Simulation summary

In the lab, unstrained Se (P3221) shows a volume of 27.10 Å³/atom (diffraction).
Q: What does revPBE+D3 give for trigonal Se (P3221) (-2.25% uniaxial strain along [11-20])?
A: The atomic volume is 27 Å³ per atom.

Q: What does DFT (r2SCAN) give for C2N2Nb3Zr (Pm, No. 6)?
A: The E_form is -0.8 eV atom⁻¹.

Q: What does r2SCAN+D3(BJ) give for Mo3S6Te2V (Pm, No. 6) (+1.6% [100] uniaxial strain)?
A: The cell parameter a is 6.045 Å, the unit cell dimension b is 3.211 Å, the unit-cell parameter c is 12.59 Å, the crystallographic density D_x is 5.445 g/cm3, the avg. NN distance r_NN is 2.439 Å and the distance from sulfur to the closest atom in its first coordination shell is 2.316 Å.

Task: estimate the revPBE+D3(BJ) result for CaMgO2 (R-3m).
Answer: calculated E_g 4.3 eV